TM predicts that MgIn2GeN4 (space group I-42m) has a directional harmonic mean hole mass ⟨1/mh*⟩⁻¹ of 0.270 m_e.
r2SCAN meta-GGA gives Zr4AgCu (space group P4/mmm) a volume per atom of 20.3 Å3/atom.
DFT (PBEsol) predicts that In5N2P2As (space group Imm2) has a min. optical phonon freq. at Γ (imag. as negative) of 41.51 cm-1.
DFT-LDA predicts that Ag2CdGeS4 (space group I-42m) has a theoretical band gap of 0.38 eV. In the lab, Ag2CdGeS4 (orthorhombic, Pna2_1, Pna21) shows a band gap of 2.32 eV.
MACE-MPA-0 (machine-learned potential) gives CuAgCdSnS4 (space group I-4) a transverse sound velocity vt of the polycrystalline aggregate of 1.906 km s⁻¹ and a Debye temperature from elastic constants of 223.2 K.
PET-OMat-S (machine-learned potential) gives HfCu2 (space group P6/mmm) (+1.5% (0001) biaxial strain) a volume per atom of 15.1 Å3/atom.
DFT (PBEsol) predicts that Ni2B (space group P63/mmc) (remark: without LO-TO splitting) has a highest phonon wavenumber at q = 0 (without LO–TO splitting) of 682 cm-1.
HSE06 hybrid DFT predicts that RuRhGa2 (space group P4/mmm) has a min. optical phonon freq. at Γ (imag. as negative) of 118.1 cm-1.
r2SCAN meta-GGA predicts that Ga2SeTe2 (space group Cc) has a cell parameter a of 12.45 angstrom, a length of lattice vector b of 7.105 angstrom, a lattice constant c of 7.971 angstrom, a mass density of 5.187 g/cm³, an average nearest-neighbour interatomic distance of 2.474 angstrom and an angle β between the conventional lattice vectors a and c of 120.7 deg.
r2SCAN meta-GGA predicts that CuNiSn (space group P4/nmm) has a DOS within ~0.2 eV of EF of 0.554 states/eV per atom, a direction-averaged Drude plasma frequency of 6.431 eV, a free-carrier plasma energy in the ab plane of 6.136 eV, a free-carrier plasma energy in the c direction of 6.986 eV, a ρ0λ averaged over transport directions of 8.565 10⁻¹⁶ Ω m² and a basal-plane resistivity scaling figure of merit (ρ0λ) of 9.146 10⁻¹⁶ Ω m².
HSE06 hybrid DFT predicts that Mo4AuC2As (space group P-6m2) has a theoretical band gap of 0.00 eV.
PBEsol+DMFT predicts that V5Pt (space group Cmmm) (same cell size and shape as V5Ni) has a largest local d moment surviving at long times in the paramagnet of 0.186 Bohr magnetons, a largest unscreened (instantaneous) d-shell local moment of 1.894 Bohr magnetons and a ratio of the quasiparticle effective mass to the band mass of 1.242.
LAK gives Mn2N (space group P63/mmc) (2 GPa) a DOS within ~0.2 eV of EF of 0.875 states/eV per atom.
DFT (PBEsol) predicts that YScAl2N4 (space group C2/m) (-1.2% (010) biaxial strain) (remark: without LO-TO splitting) has a highest phonon wavenumber at q = 0 (without LO–TO splitting) of 678 cm-1.
r2SCAN meta-GGA predicts that TiNbMoCu (space group F-43m) (+1% (001) biaxial strain) has a volume per atom of 15.6 Å3/atom.
DFT (PBEsol) predicts that Al4P2BiSb (space group P-4m2) has a bulk modulus of 64 GPa.
r2SCAN meta-GGA gives Nb5Sn (space group Cmmm) a mass density of 8.717 g/cm³, an average nearest-neighbour interatomic distance of 2.845 angstrom, a cell parameter a of 4.624 angstrom, a length of lattice vector b of 13.80 angstrom, a lattice constant c of 3.483 angstrom and an average distance from the Sn site to its 14 nearest neighbors of 3.093 angstrom.
DFT-LDA predicts that Ba2LaRuO6 (space group R-3) (+1.5% (0001) biaxial strain) (remark: not the ground state) has a largest local magnetic moment (spin contribution) of 1.840 Bohr magnetons. Experiment gives unstrained Ba2LaRuO6 (P-1) an ordered moment of 1.96 μB (powder, for Ru, neutron diffraction).
HSE06 hybrid DFT predicts that CdHgZn5Te7 (space group R3m) has a volume per atom of 30.8 Å3/atom.
DFT (PBEsol) gives Na2LiInCl6 (space group R3) a bulk modulus of 15 GPa.
HSE06 hybrid DFT predicts that Pt3Ag (space group Cmmm) has a volume per atom of 15.5 Å3/atom. Measurements on Pt3Ag (Pm-3m) find a volume of 14.83 Å³/atom (diffraction).
GFN1-xTB (tight binding) gives B5N4As (space group I-4m2) a min. optical phonon freq. at Γ (imag. as negative) of 194.5 cm-1.
DFT-LDA predicts that ordered Sn0.25Si0.125Ge0.625 (space group Cm) (+3% (001) biaxial strain) (remark: without LO-TO splitting) has a highest phonon wavenumber at q = 0 (without LO–TO splitting) of 361 cm-1.
HSE06 hybrid DFT gives VW3 (space group I4/mmm) a volume per atom of 15.1 Å3/atom.